Calculated properties

NiCu3 in R-3m by DFT (LDA) => DOS near E_F (about ±0.2 eV) 0.496 states/eV per atom, average electron speed at the Fermi level 5.624 10⁵ m/s
CdZnSSe in R3m, Ag replacing Zn, substitution level 1/7 by PBE+D3 => calculated width of the largest electronic gap close to E_F 0.735 eV, calculated energy gap between occupied and unoccupied states 0.000 eV [experimental value: Cd0.5Zn0.5S0.5Se0.5 (wurtzite, P63mc): band gap = 2.45 eV (film, 300 K, optical transmission)]
ordered Sn0.375Si0.625 in Amm2 by PET-OMat-S (machine-learned potential) => incompressibility 59 GPa
CdAg3 in Pm-3m by vdW-DF-C09 => calculated bandgap 0.00 eV
dhcp Co(10-10) slab, thickness t = 6.5 Å by DFT (r2SCAN) => net magnetic moment μ 1.81 μB/atom
YBiI6 in R3, 2D sheet, 1L by DFT (LDA) => E_vac − E_CBM 3.72 eV
1T-CrTe2, 2D sheet, 5-layer slab by rev-vdW-DF2 => net magnetic moment μ 0.81 μB/atom
ZrCuSiAs in P4/nmm, neutral Cu monovacancy, 32-atom supercell, referenced to the pure elements by DFT (PBEsol) => E_form 0.13 eV